Computed values

Task: estimate the DFT (PBEsol) result for monoclinic Ti₅TeS₃ (Cm).
Answer: cell volume per atom 16.9 A^3/atom

Task: estimate the HSE06 hybrid DFT result for monoclinic SnBi₄S₇ (Cm) (-1.5% uniaxial strain along [100]).
Answer: cell volume per atom 26.4 A^3/atom

Task: estimate the DFT (PBEsol) result for CdZn5S6 (R3) (+3% uniaxial strain along [11-20]).
Answer: cell volume per atom 20.3 A^3/atom

Task: estimate the DFT (PBEsol) result for rhombohedral Ga₃Al₅As₃Sb₅ (R3m).
Answer: cell volume per atom 26.6 A^3/atom

Task: estimate the HSE06 hybrid DFT result for monoclinic GaAlBSb₃ (Cm).
Answer: cell volume per atom 25.0 A^3/atom

Q: What does TPSS give for Cu3Au-type Ni₃In?
A: The cell volume per atom is 12.7 A^3/atom.

In experiments on unstrained Fe3Ge (P63/mmc), the volume is 12.21 Å³/atom (diffraction).
Task: estimate the MS2 result for cubic Fe₃Ge (Fm-3m) (+1% uniaxial strain along [111]).
Answer: cell volume per atom 11.6 A^3/atom

Q: What does r2SCAN meta-GGA give for tetragonal Mg₄CuO₅ (I4/m)?
A: The cell volume per atom is 9.3 A^3/atom.

As measured, C2H6Cd (P21/c) at ambient pressure has a volume of 11.16 Å³/atom (150 K, diffraction).
Task: estimate the PET-OMat-S+D3(BJ) (machine-learned potential) result for monoclinic C₂H₆Cd (P2₁/c) (at 2 GPa).
Answer: cell volume per atom 8.8 A^3/atom

Task: estimate the DFT (PBEsol) result for hexagonal Cu₁₀AlIn (P-62m) (-2% biaxial strain in the (0001) plane).
Answer: cell volume per atom 12.0 A^3/atom

Q: What does r2SCAN meta-GGA give for Ta2V3W (R-3m) (+2% biaxial strain in the (11-20) plane)?
A: The cell volume per atom is 15.8 A^3/atom.

Task: estimate the DFT (PBEsol) result for hexagonal Ta₄Co₃ (P6/mmm).
Answer: cell volume per atom 14.1 A^3/atom

As measured, C6H6Cl6FeO9Ru2 (P-1) has a volume of 16.04 Å³/atom (120 K, diffraction).
Q: What does r²SCAN+rVV10 give for triclinic C₆H₆Cl₆FeO₉Ru₂ (P-1)?
A: The cell volume per atom is 15.4 A^3/atom.

Task: estimate the r²SCAN+rVV10 result for trigonal Sn₂In₂Te₅ (P3m1) (P3m1 order with 36% unlike pairs).
Answer: cell volume per atom 31.7 A^3/atom

Task: estimate the r2SCAN meta-GGA result for Cd5Hg2STe6 (Cm) (+1.2% biaxial strain in the (001) plane).
Answer: cell volume per atom 34.1 A^3/atom

Task: estimate the DFT (PBEsol) result for rhombohedral Y₃AlO₆ (R3) (at 12 GPa).
Answer: cell volume per atom 11.6 A^3/atom

Task: estimate the DFT (PBEsol) result for In2Al4PSb5 (Cm) (-3.6% biaxial strain in the (001) plane).
Answer: cell volume per atom 27.9 A^3/atom

Q: What does HSE06 hybrid DFT give for orthorhombic Na₂PtS₂ (Immm) (-0.8% uniaxial strain along [010])?
A: The cell volume per atom is 19.9 A^3/atom.

Q: What does rVV10 give for monoclinic C₂₆H₂₀N₂O₄Te₄ (C2/c)?
A: The cell volume per atom is 12.0 A^3/atom.

Task: estimate the CHGNet 0.3.0 (machine-learned potential) result for tetragonal Co₅CuAl₄ (P4/mmm) (at 10 GPa).
Answer: cell volume per atom 11.0 A^3/atom

Task: estimate the SevenNet-0 (machine-learned potential) result for tetragonal Sn₅Se₄ (I4/m).
Answer: cell volume per atom 29.8 A^3/atom

Q: What does DFT (PBEsol) give for MnCoZn2 (I4/mmm) (at 3 GPa)?
A: The cell volume per atom is 12.0 A^3/atom.

Task: estimate the r2SCAN meta-GGA result for monoclinic Ge₂Sn₂SeTe₃ (C2/m).
Answer: cell volume per atom 28.4 A^3/atom

Q: What does DFT (PBEsol) give for orthorhombic Mn₄C₃O (Cmmm)?
A: The cell volume per atom is 8.5 A^3/atom.